DFT results

[HSE06] Ti2La2SiO9 (space group #12): high-frequency dielectric constant ε∞ = 4.18, n = 2.04, birefringence = 0.116, below-bandgap Fresnel reflectance = 0.118, electronic contribution to the polarizability = 21.5 Å³ per formula unit
[r2SCAN] In3AlP4 (space group P-43m) (remark: signs depend on the cell's orientation): piezoelectric stress coefficient e14 = 0.02 C/m²
[r2SCAN] ZrIn2CaO6 (space group #146) (remark: without LO-TO splitting): highest optical phonon frequency at Γ = 631 1/cm
[r²SCAN+rVV10] AuSr2As (space group #225), temp. 300 K: lattice thermal conductivity = 1.4 W m⁻¹ K⁻¹, lattice thermal conductivity without isotope scattering = 1.4 W m⁻¹ K⁻¹, phonon thermal conductivity κph in grains of size 100 nm = 1.1 W m⁻¹ K⁻¹, lattice thermal diffusivity (D_lat) = 0.92 mm²/s, constant-volume volumetric heat capacity ρc_v = 1.50 MJ/(m³ K), heat-capacity-weighted anharmonic linewidth-to-frequency ratio in percent = 4.2
[r2SCAN] barium hexafluorogermanate (space group #166): ΔHf = -3.37 eV/atom
[r²SCAN + spin-orbit coupling] Al4BaS7 (space group #31), free carriers (electrons): Seebeck coefficient at 300 K and a carrier concentration of 1e+18 cm⁻³ = -442 uV/K, Seebeck coefficient at 300 K and a carrier concentration of 1e+19 cm⁻³ = -249 uV/K, Seebeck coefficient at 300 K and a carrier concentration of 1e+20 cm⁻³ = -93 uV/K, Seebeck coefficient at 300 K and a carrier concentration of 1e+21 cm⁻³ = -47 uV/K
[r2SCAN] Bi2ErO4Br (space group #123), temp. 300 K: lattice thermal conductivity = 6.6 W m⁻¹ K⁻¹, lattice thermal conductivity without isotope scattering = 6.6 W m⁻¹ K⁻¹, phonon thermal conductivity κph in grains of size 100 nm = 4.7 W m⁻¹ K⁻¹, lattice thermal diffusivity (D_lat) = 3.2 mm²/s, constant-volume volumetric heat capacity ρc_v = 2.06 MJ/(m³ K), heat-capacity-weighted anharmonic linewidth-to-frequency ratio in percent = 2.8
[HSE06] Sr2PtTiO6 (space group I4/m): high-frequency dielectric constant ε∞ = 5.63, n = 2.37, birefringence = 0.001, below-bandgap Fresnel reflectance = 0.166, electronic contribution to the polarizability = 17.5 Å³ per formula unit
[HSE06 + spin-orbit coupling] IrGa2 (space group Cmcm), electrons: Seebeck coefficient at 600 K and a carrier concentration of 1e+18 cm⁻³ = 3 uV/K, Seebeck coefficient at 600 K and a carrier concentration of 1e+19 cm⁻³ = 3 uV/K, Seebeck coefficient at 600 K and a carrier concentration of 1e+20 cm⁻³ = 3 uV/K, Seebeck coefficient at 600 K and a carrier concentration of 1e+21 cm⁻³ = 6 uV/K
[HSE06] NbCuO3F (space group #2): high-frequency dielectric constant ε∞ = 3.93, n = 1.98, birefringence = 0.211, below-bandgap Fresnel reflectance = 0.108, electronic contribution to the polarizability = 8.84 Å³ per formula unit
[r²SCAN+rVV10] HfGeTe4 (space group #36): V/N = 29.7 A^3/atom; vs expt.: volume 29.03 Å³/atom (290 K, diffraction)
[r2SCAN] AlScSr2S5 (space group #36), temp. 300 K: cutoff frequency for 50% of the phonon heat transport in 100 nm grains = 74 1/cm, cutoff frequency for 90% of the phonon heat transport in 100 nm grains = 214 1/cm